Calculated properties

Zn5CdGeO8 (Immm) by ωB97X -> theoretical direct gap Eg,dir 7.205 eV, median optical transition energy 15.91 eV
Ru2CoAgAl6 (Amm2, no. 38), under 20 GPa pressure by r²SCAN -> mean atomic volume 12.5 Å^3/atom
Mn2CrS6 (C2/m, no. 12) by r2SCAN+rVV10 -> mean density of states in a window of roughly ±0.2 eV centred on EF 0.278 states/eV per atom, near-EF spin polarization 72.77 %, largest local magnetic moment (spin contribution) 3.143 Bohr magnetons
fergusonite YNbO4 (C2/c), -2.25% biaxial strain in the (010) plane by r²SCAN -> mean atomic volume 12.0 Å^3/atom; vs measured: unstrained YNbO4 (C2/c): volume = 12.22 Å³/atom (diffraction)
Zr2Ta2NbRu (C2/m, no. 12) by PBEsol -> mean atomic volume 18.8 Å^3/atom
K2MgGeS4 (I-42m, no. 121) by B1WC -> mean atomic volume 23.2 Å^3/atom
IrCo3 (P-6m2) by LDA (remark: not the ground state; doubtful: the average over energy may be far from the value at the Fermi level itself, and can even change the other way) -> mean density of states in a window of roughly ±0.2 eV centred on EF 1.297 states/eV per atom
AgInSnTe4 (I-4, no. 82) by HSE06 -> lattice parameter a 6.318 Å, cell parameter along the c axis 12.33 Å, D_calc 5.748 g/cm³, mean nearest-neighbour (NN) spacing 2.785 Å
Hf4C3O (Cmmm) by MACE-MPA-0 (machine-learned potential) -> bulk modulus K 266 GPa
BiPbF7 (P-1, no. 2) by r2SCAN+rVV10 -> electron effective mass 0.93 m₀
HfPtVS6 (P312) by v2-sregTM -> near-EF spin polarization 90.00 %, largest local magnetic moment (spin contribution) 1.119 Bohr magnetons
Fe5Co2Pd (I-4m2, no. 119) by PBEsol -> theoretical E_gap 0.00 eV